Simulation summary

formula	space group	case	theory	remark	result	experiment
BaZn3Al	I4mm	-	DFT-LDA	doubtful: it includes the strain energy of another functional's geometry	formation energy -0.15 eV atom⁻¹	-
ordered In0.2Ga0.8Sb0.4P0.6	Cm	-	HSEsol	-	directionally averaged hole effective mass (harmonic mean) 0.159 m0; mixing energy relative to InGa4Sb5 and InGa4P5 in the Imm2 structure 43.27 meV/atom	-
Al7N3Sb4	R3	-	HSE06 hybrid DFT	-	CBM effective mass 0.41 m0	-
Lu2B3C	Imm2	-	DFT (PBEsol)	-	calculated energy band gap 0.00 eV	-
Hf4RhZn	P4/mmm	ε_biax = +3% in the (001) plane	DFT (PBEsol)	without LO-TO splitting	top zone-centre optical mode 172 cm-1	-
ordered Ga0.25Al0.75N	R-3m	-1.5% axial strain in the [1-100] direction	r2SCAN meta-GGA	-	calculated minimum vertical band gap 4.681 eV	Ga0.25Al0.75N (alloy, wurtzite, P63mc): band gap 5.25 eV (film, 300 K, deep-UV photoluminescence)
Mg2ScSn	P4/mmm	at 2 GPa	r2SCAN meta-GGA	-	lowest zone-center optical phonon frequency (negative if imaginary) 149.7 cm-1	-
RaGa2H6	R3m	-	HSE06 hybrid DFT	-	calculated minimum vertical band gap 3.477 eV	-
LiHBrI	Pm	-	r2SCAN meta-GGA	-	CBM effective mass 0.37 m0	-
GaAl4N2P3	I-4m2	ε_biax = -2.4% in the (001) plane	r2SCAN meta-GGA	-	lowest zone-center optical phonon frequency (negative if imaginary) 94.55 cm-1	-
ordered AgSbSe1.5S1.5	Cm	-	BLYP	doubtful: it includes the strain energy of another functional's geometry	formation energy 0.03 eV atom⁻¹	-
Y4Te3SeS3	C2	-	TM	-	CBM effective mass 0.41 m0	-